MoSeTe in P6̄m2, +1% equibiaxial strain in (0001) by PBE+D3(BJ) (remark: without LO-TO splitting) -> highest Γ-point phonon frequency 333 cm^-1
zinc-blende ZnSe in F4̄3m, +1% equibiaxial strain in (111) by PBE (remark: without LO-TO splitting) -> highest Γ-point phonon frequency 193 cm^-1; vs experiment: unstrained ZnSe (zinc blende, F-43m): highest zone-centre phonon = 205 cm⁻¹ (powder, 300 K, Raman scattering)
Tl in P6₃/mmc, -1% equibiaxial strain in (0001) by PET-OMAD-S (machine-learned potential) (remark: without LO-TO splitting) -> highest Γ-point phonon frequency 79 cm^-1
ZnCdSSe in Pmm2, -0.8% uniaxial deformation along [001] by Stillinger-Weber (force field) (remark: without LO-TO splitting) -> highest Γ-point phonon frequency 430 cm^-1
GeSi₉ in R3m by PET-OMAD-S (machine-learned potential) (remark: without LO-TO splitting) -> highest Γ-point phonon frequency 500 cm^-1
GeSi₇ in Pm, +2.4% uniaxial deformation along [001] by PBEsol (remark: without LO-TO splitting) -> highest Γ-point phonon frequency 493 cm^-1
SiMo₄Ge₇ in Pm by PET-OMAD-S (machine-learned potential) (remark: without LO-TO splitting) -> highest Γ-point phonon frequency 337 cm^-1
Sr2PbTiO6 in P4mm by SevenNet-l3i5 (machine-learned potential) (remark: without LO-TO splitting) -> highest Γ-point phonon frequency 793 cm^-1
CoSr₂TeO₆ in I4/m by PET-OMat-S (machine-learned potential) (remark: without LO-TO splitting) -> highest Γ-point phonon frequency 677 cm^-1; vs experiment: CoSr2TeO6 (P21/c): highest zone-centre phonon = 753 cm⁻¹ (powder, 295 K, unpolarised Raman scattering)
Fe₂CuScS₄ in P4/mmm by SevenNet-0 (machine-learned potential) (remark: without LO-TO splitting) -> highest Γ-point phonon frequency 377 cm^-1
hcp Co in P63/mmc, +3.6% biaxial strain in the (0001) plane, other dimensions held by SevenNet-0 (machine-learned potential) (remark: without LO-TO splitting) -> highest Γ-point phonon frequency 257 cm^-1
SiGe in P6₃/mmc by Tersoff (force field) (remark: without LO-TO splitting) -> highest Γ-point phonon frequency 502 cm^-1; vs experiment: Si0.5Ge0.5 (diamond-type random alloy, Fd-3m): highest zone-centre phonon = 490 cm⁻¹ (film, 300 K, Raman scattering)